Simulation summary

| formula | space group | method | remark | result | measured |
|---|---|---|---|---|---|
| monoclinic Y2RuO6 | P2_1/c, no. 14 | r2SCAN | - | maximum atomic magnetic moment μ_max 0.89 μ_B; magnetic polarization J 0.00 T; energy advantage of parallel spin alignment over the best alternative arrangement -14 meV per magnetic atom | - |
| orthorhombic VPt2Al3 | P2_12_12_1, no. 19 | r2SCAN | - | maximum atomic magnetic moment μ_max 2.32 μ_B; magnetic polarization J 0.00 T; modulus of the electron spin polarization P(EF) 0.00 %; energy advantage of parallel spin alignment over the best alternative arrangement -46 meV per magnetic atom | - |
| corundum-type Cr2O3 | - | r2SCAN | - | maximum atomic magnetic moment μ_max 2.35 μ_B; magnetic polarization J 0.00 T; energy advantage of parallel spin alignment over the best alternative arrangement -72 meV per magnetic atom | ordered moment 2.48 μB (for Cr, spherical neutron polarimetry) |
| orthorhombic Lu2VO5 | Cmcm, no. 63 | r²SCAN+U | - | maximum atomic magnetic moment μ_max 0.67 μ_B; magnetic polarization J 0.00 T; energy advantage of parallel spin alignment over the best alternative arrangement -30 meV per magnetic atom | - |
| trigonal Sr4NiO5 | P-3m1, no. 164 | r²SCAN+U | - | maximum atomic magnetic moment μ_max 1.48 μ_B; magnetic polarization J 0.00 T; energy advantage of parallel spin alignment over the best alternative arrangement -4 meV per magnetic atom | - |
| Ba4IrO6(O2) | P3121 | r2SCAN | - | maximum atomic magnetic moment μ_max 1.14 μ_B; magnetic polarization J 0.00 T; energy advantage of parallel spin alignment over the best alternative arrangement -14 meV per magnetic atom | - |
| rhombohedral ZrTi2NbVN5 | R3m, no. 160 | r2SCAN | - | maximum atomic magnetic moment μ_max 1.18 μ_B; magnetic polarization J 0.00 T; modulus of the electron spin polarization P(EF) 0.00 %; energy advantage of parallel spin alignment over the best alternative arrangement -94 meV per magnetic atom | - |
| CoGaAl | Cc | r2SCAN | - | maximum atomic magnetic moment μ_max 0.41 μ_B; modulus of the electron spin polarization P(EF) 0.00 % | - |
| monoclinic Fe3Cu5 | C2/m, no. 12 | r2SCAN | the magnetic order is undecided | maximum atomic magnetic moment μ_max 2.85 μ_B; magnetic polarization J 1.01 T; modulus of the electron spin polarization P(EF) 36 %; energy advantage of parallel spin alignment over the best alternative arrangement 0.0 meV per magnetic atom | - |
| Sr5O3 | Pmmn | r2SCAN | the magnetic order is undecided | maximum atomic magnetic moment μ_max 0.07 μ_B; magnetic polarization J 0.00 T; modulus of the electron spin polarization P(EF) 3 % | - |
| Ba2V3CrAs4 | P42/mcm | r2SCAN | the magnetic order is undecided | maximum atomic magnetic moment μ_max 3.13 μ_B; magnetic polarization J 0.00 T; modulus of the electron spin polarization P(EF) 0.00 % | - |
| ZnMnF4 | I41md | r²SCAN+U | - | maximum atomic magnetic moment μ_max 4.23 μ_B; magnetic polarization J 0.00 T; energy advantage of parallel spin alignment over the best alternative arrangement -9 meV per magnetic atom | - |
| InCrS2 | P63/mmc | r2SCAN | the magnetic order is undecided | maximum atomic magnetic moment μ_max 2.82 μ_B; magnetic polarization J 0.44 T; modulus of the electron spin polarization P(EF) 80 %; energy advantage of parallel spin alignment over the best alternative arrangement 6 meV per magnetic atom | - |
| ReBr2Cl2 | Fdd2 | r²SCAN+rVV10 | - | maximum atomic magnetic moment μ_max 1.57 μ_B; magnetic polarization J 0.00 T; energy advantage of parallel spin alignment over the best alternative arrangement -101 meV per magnetic atom | - |
| monoclinic Zr4Co2In4Sn | P2/m, no. 10 | r2SCAN | - | maximum atomic magnetic moment μ_max 1.24 μ_B; magnetic polarization J 0.00 T; modulus of the electron spin polarization P(EF) 0.00 %; energy advantage of parallel spin alignment over the best alternative arrangement -57 meV per magnetic atom | - |
| orthorhombic Ba3MgMn6Cu2As6Te2 | Imm2, no. 44 | r2SCAN | the magnetic order is undecided | maximum atomic magnetic moment μ_max 4.39 μ_B; magnetic polarization J 0.00 T; energy advantage of parallel spin alignment over the best alternative arrangement -270 meV per magnetic atom | - |